Calculated properties

| crystal | symmetry | case | functional | remark | result | expt. |
|---|---|---|---|---|---|---|
| LiPd2Sn | Fm-3m, #225 | lattice parameters set to ScPd2Sn values | DFT (PBEsol) | - | average distance from each atom to its closest neighbor 2.812 Å; Li-site bond length averaged over the 8 nearest neighbours 2.812 Å | - |
| B2 NiAl | Pm-3m, #221 | - | DFT (PBEsol) | - | mean density of states in a window of roughly ±0.2 eV centred on EF 0.410 states/eV per atom; average vF 7.079 10⁵ m/s; Hill shear modulus 79.47 GPa; E_VRH 206.9 GPa; elastic constant C11 225.1 GPa; elastic constant C12 148.2 GPa | shear modulus 71.5 GPa (B2, 298 K), Young's modulus 190 GPa, C11 204.6 GPa (single crystal), C12 143 GPa (B2, single crystal, 298 K) |
| NaLi5S3 | Imm2, #44 | - | DFT (r2SCAN) | - | hole effective mass (harmonic mean over directions) 0.834 m₀ | - |
| PtAlCu2 | I-4m2 | - | DFT (PBEsol) | - | volumetric mass density 11.27 g/cm³; average distance from each atom to its closest neighbor 2.623 Å; lattice constant a 3.737 Å; unit cell dimension c 7.366 Å; Al-site bond length averaged over the 12 nearest neighbours 2.630 Å | - |
| BeHgS2 | R3m, #160 | ε = +3.6% along [0001], all other strain components zero | DFT (PBEsol) | - | hole effective mass (harmonic mean over directions) 0.252 m₀; total energy per atom referenced to zero strain 12.57 meV atom⁻¹; uniaxial stress (tension positive) 5.830 GPa | - |
| RhPtRuAl3 | P4mm, #99 | - | DFT (PBEsol) | - | atomic volume 13 Å³ per atom | - |
| CaZn2P2 | P-3m1 | - | DFT (PBEsol) | without LO-TO splitting | top zone-centre optical mode 298 cm^-1 | - |
| NaZnSb | P4/nmm, #129 | pressure: 2 GPa | DFT (PBEsol) | - | volume change -5.175 % | - |
| B1 NaF | - | - | HSE06@PBE | - | calculated band gap 8.5 eV | band gap 11.6 eV (NaCl structure) |
| α-LiAlO2 | - | - | rigid-ion Morse (force field) | without LO-TO splitting | top zone-centre optical mode 849 cm^-1 | - |
| niccolite (NiAs) | - | pressure: 8 GPa | DFT (PBEsol) | - | lattice constant a 3.545 Å; unit cell dimension c 4.873 Å; volumetric mass density 8.367 g/cm³; average distance from each atom to its closest neighbor 2.382 Å; shortest center-to-vertex distance in the As coordination polyhedron 2.382 Å; d_max from As to its first coordination shell 2.382 Å | NiAs (niccolite, P63/mmc) at ambient pressure: a = 3.618, c = 5.034 Å (298 K, X-ray diffraction); NiAs (nickeline, P63/mmc) at ambient pressure: density 7.8 g/cm³ (printed as specific gravity) |
| Ni2AgSn | Fm-3m, #225 | - | PET-OMat-S (machine-learned potential) | - | lowest Γ-point phonon frequency excluding acoustic modes (imaginary reported as negative) 138.9 cm^-1 | - |
| RuRhAgAl | F-43m | - | DFT (PBEsol) | - | lattice constant a 6.105 Å; volumetric mass density 9.889 g/cm³; average distance from each atom to its closest neighbor 2.644 Å | - |
| rhombohedral NaN3 | - | initial structure: R-3m | DFT (PBEsol) | - | heat of formation -0.2 eV atom⁻¹ | formation enthalpy 21.71 kJ/mol (298 K) |
| c-BAs | - | (111) in-plane biaxial strain of +1.6% | PBE0 | - | calculated band gap 2.5 eV | unstrained BAs (cubic, F-43m): band gap 1.81 eV |
| HfZrC2 | P4/nmm | 2 + 2 superlattice | DFT (PBEsol) | - | atomic volume 12 Å³ per atom | - |
| wurtzite BeSe | - | - | LDA (VWN) | - | effective mass of electrons 0.39 m₀ | - |
| ZnTe | - | - | DFT (PBEsol) | - | effective mass of electrons 0.08 m₀ | electron mass 0.12 m_e (weighted average over directions) |
| 2H-CuGaO2 | - | - | PET-OMAD-S (machine-learned potential) | - | atomic volume 11 Å³ per atom | CuGaO2 (R-3m): volume 11.32 Å³/atom (diffraction) |
| TaWSi | P3m1, #156 | - | DFT (PBEsol) | - | mean density of states in a window of roughly ±0.2 eV centred on EF 0.592 states/eV per atom; average vF 4.896 10⁵ m/s; Drude ħω_p (rms average over x, y and z) 5.008 eV; ωp (basal plane) 4.814 eV; Drude plasma energy ħω_p along the c axis 5.373 eV; ρ × λ (directional average) 10.74 10⁻¹⁶ Ω m² | - |
| B2 TiFe | - | lattice parameters set to TiRe values | DFT (r2SCAN) | doubtful | calculated band gap 0.0 eV | unstrained TiFe (CsCl type, Pm-3m): band gap 0 eV (a metal, no gap) |
| hexagonal La2O2S | - | pressure: 16 GPa | DFT (PBEsol) | - | volume change -10.86 % | - |
| LiNO3 | R-3c, #167 | (0001) in-plane biaxial strain of +2.4% | PBE+D4 | - | atomic volume 10 Å³ per atom | - |
| Ti | P6/mmm | at 12 GPa | DFT (LDA) | - | calculated band gap 0.0 eV | Ti (P63/mmc) at ambient pressure: band gap 0 eV (a metal, no gap) |